Computed values

compound & symmetry & case & expt. & functional & remark & result \\
\hline
Na2CO3 & C2/m & - & volume 11.52 Å³/atom (diffraction) & PBE+D3 & - & volume 11.5 Å³ per atom \\
In$_2$SeS & P$\bar{3}$m1 & +0.5% biaxial strain in the (0001) plane & - & PBEsol+D3(BJ) & - & mean electron mass 0.08 electron masses \\
AgFeO2 & Cmcm & +2% uniaxial strain along [100] & unstrained AgFeO2 (R-3m): volume 12.39 Å³/atom (diffraction) & PET-OMat-S (machine-learned potential) & - & volume 13.0 Å³ per atom \\
BiIn & F$\bar{4}$3m & - & - & PBEsol & - & bulk modulus 36 GPa \\
rock-salt YTe & Fm-3m & - & a = 6.114 Å (diffraction) & r²SCAN & - & lattice constant a 6.164 Å; density 6.139 g/cm³; mean distance to the nearest neighbour 3.082 Å \\
CdHgS2 & Cm & +1% uniaxial strain along [100], other dimensions held & - & HSE06@PBE & - & calculated smallest direct gap 1.140 eV \\
SnAs$_2$Te$_4$ & I$\bar{4}$m2 & - & - & PBEsol & - & density of states within about 0.2 eV of the Fermi level 0.586 states/eV per atom \\
TaSc$_3$O$_7$ & C222$_1$ & - & - & PBEsol & - & mean electron mass 1.58 electron masses \\
C & - & 2D form, -0.8% biaxial strain in its plane & - & WC & - & energy relative to the unstrained cell 5.718 meV/atom; mean in-plane stress, positive in tension -3.557 N/m \\
NbTaN$_2$ & Pm & -1% biaxial strain in the (001) plane & - & PBE & - & lattice constant a 5.853 Å; lattice constant b 2.862 Å; lattice constant c 7.863 Å; density 11.62 g/cm³; mean distance to the nearest neighbour 2.216 Å; shortest distance from Ta to its first shell of neighbours 2.205 Å \\
WS$_2$ & - & 2D form, +1.5% biaxial strain in its plane & - & PET-OMAD-S (machine-learned potential) & without LO-TO splitting & top optical phonon 424 cm⁻¹ \\
NiO & R$\bar{3}$m & +3% biaxial strain in the (0001) plane, other dimensions held & - & rigid-ion Morse (force field) & - & energy relative to the unstrained cell 21.94 meV/atom; mean in-plane stress, positive in tension 11.83 GPa \\
In$_5$P$_4$As & I$\bar{4}$m2 & -1.5% biaxial strain in the (001) plane & - & PBE+D4 & - & hole mass (harmonic mean over directions) 0.077 m_e; energy relative to the unstrained cell 3.118 meV/atom; mean in-plane stress, positive in tension -1.290 GPa \\
MgHfAs2 & I-42d & - & - & PET-OMat-S (machine-learned potential) & - & elastic constant C44 17.35 GPa; Poisson's ratio (Hill average) 0.377; longitudinal speed of sound in a polycrystal 3.744 km/s; transverse speed of sound in a polycrystal 1.662 km/s; elastic Debye temperature 184.0 K \\
Ir$_2$La$_3$ & R$\bar{3}$ & - & - & r²SCAN & - & density of states within about 0.4 eV of the Fermi level 0.778 states/eV per atom \\
delta-TiH$_2$ & Fm$\bar{3}$m & +1.2% uniaxial strain along [111] & unstrained TiH2 (Fm-3m): band gap 0 eV (metallic, no gap) & r²SCAN & - & calculated band gap 0.00 eV \\